Simulation summary

Q: What does mBJ give for CSi3 (space group P3, no. 143)?
A: The effective mass of electrons is 0.47 m_0.

Q: What does PET-OMAD-S (machine-learned potential) give for 27R-SiC (space group R3m) (-0.75% uniaxial strain along [1-100])?
A: The E_strained − E_unstrained is 0.840 meV atom⁻¹ and the uniaxial stress (tension positive) is -3.400 GPa.

Task: estimate the DFT (PBEsol) result for CrNaSe2 (space group R-3m, no. 166) (uniaxial strain ε = -0.75% along [1-100]).
Answer: atomic volume 20.1 Å3/atom
In the lab, unstrained CrNaSe2 (R-3m) shows a volume of 20.50 Å³/atom (300 K, diffraction).

Task: estimate the EAM (force field) result for Cu3Co2 (space group R-3m, no. 166) (remark: without LO-TO splitting).
Answer: highest phonon wavenumber at q = 0 (without LO–TO splitting) 283 1/cm

Q: What does DFT (PBE) give for AlAgO2 (space group P63/mmc, no. 194)?
A: The atomic volume is 11.4 Å3/atom.
Measurements on it find a volume of 11.09 Å³/atom (diffraction).

Task: estimate the SevenNet-0 (machine-learned potential) result for AlGaIn2N4 (space group P3m1, no. 156).
Answer: formation enthalpy -0.37 eV atom⁻¹

Q: What does DFT (PBEsol) give for Pd5Pt4Fe2Mn (space group Pmmm, no. 47) (keeping the MnFe2Pt4Ni5 lattice)?
A: The average nearest-neighbor distance ⟨dNN⟩ is 2.584 angstrom and the average distance from the Pd site to its 12 nearest neighbors is 2.600 angstrom.

Task: estimate the MACE-MPA-0 (machine-learned potential) result for HfLa2N2Te2 (space group P-6m2, no. 187).
Answer: formation enthalpy -1.05 eV atom⁻¹

Task: estimate the DFT (PBEsol) result for rock-salt BaTe (uniaxial strain ε = -1.5% along [111]).
Answer: lattice parameter a 6.958 angstrom, calculated density 5.224 g/cm³, average nearest-neighbor distance ⟨dNN⟩ 3.479 angstrom, minimum distance from Te to its nearest neighbors 3.479 angstrom, distance from tellurium to the furthest atom in its first coordination sphere 3.479 angstrom and average Poisson strain 0.521 %
When unstrained BaTe (Fm-3m) is measured, the density is 5.13 g/cm³ (298 K). When unstrained BaTe (cF8, Fm-3m) is measured, a = 7 Å.

Q: What does SevenNet-0 (machine-learned potential) give for Al3AgCo2 (space group Cm, no. 8)?
A: The atomic volume is 13.6 Å3/atom.

Task: estimate the r2SCAN meta-GGA result for ZrSi3O8 (space group Fmm2) (+1.5% biaxial strain in the (100) plane).
Answer: calculated band gap Eg 5.21 eV

Q: What does DFT-LDA give for Ti2ZrPb3O9 (space group Cm, no. 8)?
A: The calculated minimum direct band gap is 2.421 eV.

Q: What does DFT (PBEsol) give for GeSiO4 (space group Cmmm) (+1.5% uniaxial strain along [100])?
A: The calculated minimum direct band gap is 2.960 eV.

Q: What does WC give for a 2D slab of HfO2 (ε_biax = +1.2% in plane)?
A: The ionization potential (IP) is 8.01 eV.

Task: estimate the rSCAN result for RbF (space group Fm-3m, no. 225) (uniaxial strain ε = +2% along [110]).
Answer: calculated band gap Eg 6.58 eV
Measurements on unstrained RbF (NaCl structure, Fm-3m) find a band gap of 10.3 eV.

Q: What does DFT (PBEsol) give for HfSnS4 (space group Cmmm)?
A: The atomic volume is 22.5 Å3/atom.

Q: What does DFT (PBE) give for Ta2NbVGe2 (space group P3m1)?
A: The formation enthalpy is 0.09 eV atom⁻¹.

Task: estimate the r2SCAN meta-GGA result for CsKH6HfO6 (space group R3, no. 146).
Answer: formation enthalpy -1.82 eV atom⁻¹

Task: estimate the r2SCAN meta-GGA result for AlGa (space group C2/m, no. 12) ((001) plane strained biaxially by +3%) (remark: doubtful: the k-mesh, or the interpolation on it, may be too coarse).
Answer: electronic density of states near the Fermi level (within about 0.2 eV) 0.350 states/eV per atom

Q: What does r2SCAN meta-GGA give for Cd2TeS (space group P4/mmm, no. 123) (remark: doubtful)?
A: The electronic density of states near the Fermi level (within about 0.2 eV) is 0.140 states/eV per atom.

Q: What does DFT (PBEsol) give for TiWAl (space group Fmm2) (-2.4% uniaxial strain along [010], other dimensions held)?
A: The electronic density of states near the Fermi level (within about 0.2 eV) is 0.833 states/eV per atom, the E_strained − E_unstrained is 9.429 meV atom⁻¹ and the uniaxial stress (tension positive) is -7.769 GPa.

Q: What does MACE-MPA-0 (machine-learned potential) give for Pb3SnC4 (space group P3m1, no. 156)?
A: The K0 is 87 GPa.

Q: What does PBE0 give for ZnHgSTe (space group R3m, no. 160)?
A: The calculated minimum direct band gap is 1.128 eV.

Q: What does EAM (force field) give for FeCo3 (space group Cmmm) (+2.25% uniaxial strain along [001], other dimensions held)?
A: The E_strained − E_unstrained is 4.419 meV atom⁻¹ and the uniaxial stress (tension positive) is 5.373 GPa.

Task: estimate the HSE06 hybrid DFT result for a 2D slab of V2O5 (+1.5% uniaxial strain along the shortest lattice vector).
Answer: EA 6.26 eV

Task: estimate the PBE+D3(BJ) result for In2GaN2As (space group Imm2).
Answer: K0 102 GPa

Q: What does r2SCAN meta-GGA give for Mo3NbC2N2 (space group P3m1, no. 156) ((0001) plane strained biaxially by +1.2%)?
A: The lattice parameter a is 2.940 angstrom, the c-axis length is 11.36 angstrom, the calculated density is 8.451 g/cm³, the average nearest-neighbor distance ⟨dNN⟩ is 2.181 angstrom, the minimum distance from Mo to its nearest neighbors is 2.152 angstrom and the distance from molybdenum to the furthest atom in its first coordination sphere is 2.266 angstrom.

Task: estimate the vdW-DF-C09 result for SnBr2 (space group Pnma, no. 62) (-3.6% biaxial strain parallel to (001), zero out-of-plane strain) (remark: doubtful).
Answer: effective mass of electrons 0.84 m_0

Task: estimate the DFT (PBEsol) result for Al2BaTe4 (space group I422, no. 97).
Answer: lowest ω_opt(Γ) (< 0 if imaginary) 25.43 1/cm

Task: estimate the PBEsol+U result for ScBi2FeO6 (space group R3) (remark: not the ground state; doubtful).
Answer: effective mass of electrons 3.33 m_0

Task: estimate the vdW-DF result for Sc5AlN6 (space group C2/m) (remark: doubtful: it includes the strain energy of another functional's geometry).
Answer: formation enthalpy -2.03 eV atom⁻¹

Task: estimate the DFT (PBE) result for Rh4FeGe3 (space group Pbam, no. 55).
Answer: formation enthalpy -0.35 eV atom⁻¹